Calculated properties

When ReMo2S4SeTe in Cm is calculated with TASK, the theoretical bandgap is 0.00 eV.
We ran M08-HX on CuCNS in P63mc and found that its theoretical bandgap is 5.71 eV. As measured, it has a band gap of 3.6 eV.
When Ta2Ni4Al3Ga3 in I4/mmm (on the lattice of V2Ni4Al3Ga3) is calculated with LDA, the theoretical bandgap is 0.00 eV.
We ran PBEsol on Ta5Re in P4/mmm and found that its theoretical bandgap is 0.00 eV.
When BaLa2SnO6 in R3 is calculated with LDA (VWN), the theoretical bandgap is 3.08 eV.
We ran HSE06 on NaAgPbSnCl6 in R3 and found that its theoretical bandgap is 4.06 eV.
When MgZn2Se3 in Pmn2_1 (lattice fixed to that of MgZn2S3) is calculated with vdW-DF-cx+U, the theoretical bandgap is 2.56 eV.
When CdHg2ZnS4 in P3m1 is calculated with MS-PBEl, the theoretical bandgap is 0.47 eV.